| formula | symmetry | case | theory | remark | result | observed |
|---|---|---|---|---|---|---|
| LaMnF5 | C2/c | - | r²SCAN | not the ground state | maximum local spin moment 4.380 μB | - |
| ordered Ge<sub>0.5</sub>Si<sub>0.5</sub>O<sub>2</sub> | Pc | neutral Si-on-Ge antisite, 24 atoms per supercell, pure elements as reference | r²SCAN | doubtful | formation enthalpy -3.83 eV | - |
| pyrite-type GeN<sub>2</sub> | - | As substituting for N, 1 in every 16 substituted | HSE06 | - | calculated widest band gap in the vicinity of the Fermi level 2.454 eV; calculated E<sub>gap</sub> (HOMO-LUMO) 2.454 eV | - |
| Zr<sub>6</sub>C<sub>5</sub>O | C2/m | neutral Zr vacancy (site 1 of 2), 36 atoms per supercell, pure elements as reference | HSE06 | doubtful: it includes the strain energy of another functional's geometry | formation enthalpy 7.50 eV | - |
| CaRuB | P4/nmm | - | HSEsol | - | average DOS within approximately ±0.4 eV of the Fermi level 0.430 states/eV per atom | - |
| UIrSi<sub>3</sub> | I4mm | - | OFR2 | - | average DOS within approximately ±0.4 eV of the Fermi level 0.799 states/eV per atom; spin polarization around the Fermi energy 56.71 %; maximum local spin moment 2.234 μB | - |
| Ag<sub>3</sub>CuAl<sub>2</sub> | P4mm | - | HSE06 | doubtful: it includes the strain energy of another functional's geometry | formation energy per atom -0.05 eV/atom | - |
| CuMo<sub>7</sub>N<sub>8</sub> | P3m1 | dopants on nearby sites | vdW-DF3-opt1 | - | average DOS within approximately ±0.4 eV of the Fermi level 0.380 states/eV per atom | - |
| (100) Pd<sub>3</sub>Au<sub>8</sub> surface | C2/m | 8.6 Å slab | PBEsol | - | average DOS within approximately ±0.2 eV of the Fermi level 0.339 states/eV per atom | - |
| Hf<sub>2</sub>Ge | I4/mcm | Sc substituting for Hf, 1 in every 16 substituted | r²SCAN+SOC | - | average DOS within approximately ±0.4 eV of the Fermi level 0.455 states/eV per atom | - |
| (110) LaYPdCu surface | F-43m | 7.5 Å slab | optPBE-vdW | - | work function φ 3.27 eV | - |
| In2Ga4Te5Se | Cm | sheet, 1 layer | HISS | - | calculated minimum direct band gap 2.382 eV; hole effective mass (harmonic mean over directions) 0.352 m_e | - |
| MnRh4NiGa2 | P4/mmm | - | PBEsol | - | lattice constant a 4.205 Å; c lattice constant 5.909 Å | - |
| (10-11) hafnium(IV) nitride surface | R-3m | 14.6 Å slab | HSE03 | - | calculated minimum direct band gap 2.405 eV | bulk Hf3N4 (I-43d): band gap = 2.05 eV (soft X-ray absorption and emission spectroscopy) |
| monoclinic barium orthotitanate | - | Sb substituting for Ti, 1 in every 4 substituted | LDA+U | - | M<sub>tot</sub> per cell 1 μB; maximum local spin moment 0.278 μB | - |
| HfRu<sub>2</sub>FeC | P4/mmm | neutral Hf-on-Ru antisite, 30 atoms/cell | r²SCAN | - | average DOS within approximately ±0.4 eV of the Fermi level 0.469 states/eV per atom | - |
| alpha-copper(II) orthovanadate | - | Ag substituting for Cu (5-fold site), 1 in every 6 substituted | r²SCAN+rVV10 | doubtful: the run may have ended in a false, metastable or unconverged electronic or spin state | M<sub>tot</sub> per cell 6 μB; maximum local spin moment 0.692 μB | - |
| SnZrCl<sub>6</sub> | R-3 | Sb substituting for Sn, 1 in every 4 substituted | LDA | doubtful: it includes the strain energy of another functional's geometry | ΔE<sub>sub</sub> 1.81 eV | - |
| Hf<sub>2</sub>Zr<sub>3</sub>C<sub>2</sub>N<sub>3</sub> | Cm | neutral native N interstitial, 30 atoms per supercell, pure elements as reference | r²SCAN+SOC | doubtful: it includes the strain energy of another functional's geometry | formation enthalpy 2.20 eV | - |
| Ba<sub>2</sub>CuO<sub>4</sub> | I4/mmm | Co substituting for Cu, 1 in every 5 substituted | PBEsol | - | ΔE<sub>sub</sub> -2.09 eV | - |
| Mg<sub>3</sub>MnN<sub>3</sub> | P-3 | neutral interstitial H, 42 atoms/cell | PBEsol | - | M<sub>tot</sub> per cell 1 μB; maximum local spin moment 1.744 μB | - |
| Ru<sub>4</sub>Rh<sub>3</sub>Ni | P-6m2 | - | r²SCAN | - | average DOS within approximately ±0.2 eV of the Fermi level 1.132 states/eV per atom | - |
| ordered In<sub>1.5</sub>Al<sub>0.5</sub>O<sub>3</sub> | R-3 | Zn substituting for Al (site 1 of 2), 1 in every 4 substituted | HSE06 | - | M<sub>tot</sub> per cell 1 μB; maximum local spin moment 0.124 μB | - |
| CaYCu<sub>2</sub>Ga<sub>4</sub> | Amm2 | - | r²SCAN | - | lattice constant a 6.580 Å; b lattice parameter 4.270 Å; c lattice constant 10.09 Å; calculated density 6.266 g cm⁻³; mean NN distance 2.654 Å; shortest interatomic distance 2.548 Å | - |
| InGeTe<sub>3</sub> | R-3 | - | TM | doubtful: it includes the strain energy of another functional's geometry | formation energy per atom -0.22 eV/atom | - |
| tin sesquisulfide | - | Sb substituting for S (2-fold site) in a sheet, 1 in every 18 substituted | r²SCAN | - | ΔE<sub>sub</sub> 1.66 eV | - |
| (10-10) YNb<sub>2</sub>B<sub>6</sub> surface | P6/mmm | 4.7 Å slab | r²SCAN+SOC | - | work function φ 4.85 eV | - |
| LaNiBi | F-43m | - | PBEsol | - | hole effective mass (harmonic mean over directions) 0.178 m_e; modulus of rigidity (Hill average) 42.40 GPa; isotropic Young's modulus in the Voigt–Reuss–Hill (VRH) scheme 108.3 GPa; C11 181.0 GPa; C12 31.10 GPa | - |
| (10-10) KBaBi surface | P6<sub>3</sub>/mmc | 10.5 Å slab | r²SCAN+SOC | - | surface energy per unit area 0.72 J m-2 | - |
| (110) platinum dibismuthide surface | Pnnm | 8.6 Å slab | r²SCAN+SOC | - | calculated energy gap 0.00 eV | bulk PtBi2 (β, Pa-3): band gap = 0 eV (a metal, no gap) |
| Y<sub>3</sub>Sb<sub>2</sub>Te | - | (10-10)-oriented slab, ~11 Å slab cut parallel to {211} of the cubic parent structure, with Lu occupying the outermost Y sites | r²SCAN | - | average DOS within approximately ±0.2 eV of the Fermi level 0.551 states/eV per atom | - |
| TiTaFeCo | F-43m | neutral Ta-on-Co antisite, 32-atom cell | OFR2 | - | average DOS within approximately ±0.4 eV of the Fermi level 0.697 states/eV per atom; spin polarization around the Fermi energy 50.40 %; maximum local spin moment 1.218 μB | - |